DFT results

According to PBE+D3(BJ), ordered W0.5Mo0.5S1.5Se0.5 (space group Cm) (-2% (100) biaxial strain) has a mean atomic volume of 17 Å3/atom.

At the PW91 level, ordered AgIn0.5Ga0.5Te2 (space group Ama2) shows a computed energy gap of 0.0 eV. Measurements on AgIn0.5Ga0.5Te2 (alloy, I-42d) find a band gap of 1.16 eV (film, 295 K, optical absorption edge).

At the SevenNet-l3i5 (machine-learned potential) level, Zr2HfSiN2 (space group Amm2) shows a formation energy from the elements of -1.0 eV/atom.

According to PET-OMat-S (machine-learned potential), NbPbO3 (space group Pm-3m) has a min. optical phonon freq. at Γ (imag. as negative) of 35.54 cm⁻¹.

At the PET-MAD-S 1.6 (machine-learned potential) level, hafnium nitride (space group P6_3/mmc) shows a mean atomic volume of 11 Å3/atom. When HfN (Fm-3m) is measured, the volume is 11.53 Å³/atom (diffraction).

At the PET-OMat-S (machine-learned potential) level, AlIn2Sb3 (space group Imm2) shows a mean atomic volume of 34 Å3/atom.

At the DFT (PBE) level, layered hexagonal aluminum nitride shows a min. optical phonon freq. at Γ (imag. as negative) of 182.1 cm⁻¹, an average high-frequency dielectric constant of 4.692, a directionally averaged long-wavelength refractive index of 2.166 and a Δn (n_e − n_o) of 0.112. Measurements on AlN (P63mc) find an electronic permittivity of 4.6. Measurements on AlN (phase not stated) find a refractive index of 2.2 (single crystal, approximate, nearly constant over 400-600 nm).

According to DFT (PBEsol), GeSb2SeTe3 (space group Imm2) has a mean atomic volume of 30 Å3/atom.

According to DFT (PBE), Zn5NiMn4 (space group Cmmm) (+3% (001) biaxial strain) has a D(E) averaged from about 0.2 eV below to about 0.2 eV above E_F of 0.648 states/eV per atom, a spin polarization near E_F of -31.66 % and a largest on-site spin moment of 2.880 Bohr magnetons.

At the r2SCAN meta-GGA level, CsRb2V3O6 (space group P1) shows a largest on-site spin moment of 1.730 Bohr magnetons.

According to LAK, VTiSi2 (space group Cmmm) (P = 8 GPa) has a density of states at the Fermi level of 0.563 states/eV per atom.

According to DFT (PBEsol), Zr2VRu3Si3 (space group Amm2) has a magnetization M of 0.1 Bohr magnetons per atom.

At the r2SCAN meta-GGA level, stage-1 rubidium graphite (P = 16 GPa) (remark: doubtful) shows a D(E) averaged from about 0.4 eV below to about 0.4 eV above E_F of 0.155 states/eV per atom.

According to DFT (PBEsol), ordered Mg0.5Zn0.5Al2S4 (space group F-43m) has an incompressibility of 89 GPa.

At the PBEsol+D3(BJ) level, antiperovskite Na3OCl shows a computed minimum direct band gap of 2.225 eV.

According to DFT (PBE), a 2D form of molybdenum(VI) oxide (biaxial strain ε_∥ = +0.8%) has a CBM depth below vacuum of 6.5 eV.